[r2SCAN] GaSb in R-3m: r2SCAN gap without the coupling = 0.27 eV; vs experimental value: GaSb (zincblende, F-43m): band gap = 0.73 eV (300 K)
[r2SCAN] orthorhombic Na₃AuH₄ in Pmn2₁: r2SCAN gap without the coupling = 2.26 eV
[r2SCAN] triclinic AgPdBr₃ in P-1: r2SCAN gap without the coupling = 1.22 eV
[r2SCAN] monoclinic GeSi₂Se₆ in C2/c: r2SCAN gap without the coupling = 1.51 eV
[r2SCAN] Sr3NF3 in Pm-3m: r2SCAN gap without the coupling = 1.52 eV
[r2SCAN] KLi2AsS4 in I-42m: r2SCAN gap without the coupling = 2.19 eV
[r2SCAN] tetragonal Rb₂ThI₅Br in I4mm: r2SCAN gap without the coupling = 3.40 eV
[r2SCAN] PbVO2(PO4) in P21/c: r2SCAN gap without the coupling = 2.59 eV
[r2SCAN] GaTaO4 in I41md: r2SCAN gap without the coupling = 2.94 eV; vs experimental value: GaTaO4 (P2/c): band gap = 4.61 eV (powder, diffuse reflectance)
[r2SCAN] hexagonal Ba₂RhNbO₆ in P6₃/mmc: r2SCAN gap without the coupling = 1.97 eV
[r2SCAN] cubic Cs₂ThAt₆ in Fm-3m: r2SCAN gap without the coupling = 3.01 eV
[r2SCAN] tetragonal C₄H₆FN₃Zn in I-42d: r2SCAN gap without the coupling = 5.19 eV
[r2SCAN] rhombohedral LiTlGa₂Cl₈ in R-3: r2SCAN gap without the coupling = 5.35 eV
[r2SCAN] orthorhombic KYMo₂O₈ in Pbcn: r2SCAN gap without the coupling = 3.95 eV
[r2SCAN] monoclinic K₂UO₂I₄ in C2/m: r2SCAN gap without the coupling = 1.57 eV
[r2SCAN] monoclinic FeAsP in P2/m: r2SCAN gap without the coupling = 0.45 eV
[r2SCAN] Ba2CaWO6 in R-3: r2SCAN gap without the coupling = 3.36 eV; vs experimental value: Ba2CaWO6 (I4/m): optical gap = 3.6 eV (at room temperature, from the onset of optical absorption)
[r2SCAN] monoclinic Rb₂TlInO₄ in P2/m: r2SCAN gap without the coupling = 1.68 eV
[r2SCAN] sodium rhodizonate (NaC₃O₃): r2SCAN gap without the coupling = 1.02 eV
[r2SCAN] rhombohedral Ba₂LuBiO₆ in R-3: r2SCAN gap without the coupling = 2.28 eV
[r2SCAN] Sr4Ga(CN2)N3 in P21/c: r2SCAN gap without the coupling = 1.91 eV
[r2SCAN] monoclinic MgZn(TeO₃)₂ in C2/c: r2SCAN gap without the coupling = 3.17 eV
[r2SCAN] rhombohedral TlCd(NO₂)₃ in R3: r2SCAN gap without the coupling = 2.47 eV
[r2SCAN] orthorhombic MnC₅O₅I in Cmcm: r2SCAN gap without the coupling = 2.79 eV